Computed values

When orthorhombic MgBe2Br6 in Pmm2 is calculated with r²SCAN+rVV10 (remark: without LO-TO splitting), the maximum zone-center phonon frequency (no LO-TO splitting) is 554 1/cm.

We ran r²SCAN+D4 on rhombohedral As2Te2S in R-3m and found that its lowest optical phonon frequency at Γ is 47 1/cm and its highest optical phonon frequency for q → 0 including the nonanalytic term is 256 1/cm.

We ran r2SCAN on cubic TaSi in P213 and found that its formation energy from the elements is -0.46 eV atom⁻¹.

We ran r2SCAN on Li7Cr2O6F3 in C2/m and found that its formation energy from the elements is -2.56 eV atom⁻¹.

We ran r2SCAN on cubic LuAgCdIn in F-43m and found that its calculated density is 9.99 g/cm³, its decomposition energy ΔE_d (compound minus competing phases) is 70 meV/atom, its atomization energy per atom is 2.94 eV atom⁻¹ and its DOS at E_F is 0.27 per eV per atom.

When monoclinic ruthenium tetraphosphide is calculated with PBEsol, at 300 K with vibrations, the PBEsol volume at 300 K including vibrational effects is 15.29 Å^3/atom. When RuP4 (P-1) is measured, the volume is 15.44 Å³/atom (diffraction).

We ran HSE06 on rhombohedral KVW3O12 in R3 and found that its calculated direct band gap is 4.29 eV.

When A15 Nb3Te is calculated with r2SCAN, the formation energy from the elements is -0.23 eV atom⁻¹.

We ran r²SCAN+rVV10 on rhombohedral Ba2BiVO6 in R-3 and found that its net spin moment is 0.00 μB/atom.

We ran PBEsol, harmonic on rhombohedral CaPrCo2O6 in R32 and found that its PBEsol frequency of the lowest zone-center optical mode (imaginary given as negative) is 57 1/cm, its PBEsol maximum zone-center phonon frequency without the nonanalytic term is 622 1/cm, its PBEsol-calculated frequency of the lowest-lying cell-doubling phonon (negative for an unstable mode) is 50 1/cm, its largest imaginary phonon frequency from PBEsol (shown as negative, 0 if none) is 0 1/cm, its highest phonon frequency calculated with PBEsol is 622 1/cm and its average phonon wavenumber in GGA-PBEsol is 303 1/cm.

We ran r2SCAN on Mg3TiC in P4/mmm and found that its α_sol (flat surface) is 30 %, its −Re(ε)/Im(ε) at a wavelength of 532 nm is 0.81, its reflectance R at λ = 532 nm is 72 %, its light transmittance τ_v of a layer of thickness 10 nm under daylight illumination is 15 %, its polarization contrast in reflectance at 532 nm is 0 points and its E_p,mid/E_p,max of the three principal plasma energies is 0.82.

We ran r2SCAN on orthorhombic NdTiNbO6 in Pna21 and found that its clamped-ion dielectric permittivity ε(∞) is 5.40, its lowest optical phonon frequency at Γ is 23 1/cm, its highest optical phonon frequency for q → 0 including the nonanalytic term is 857 1/cm and its average frequency of the IR-active modes is 90 1/cm.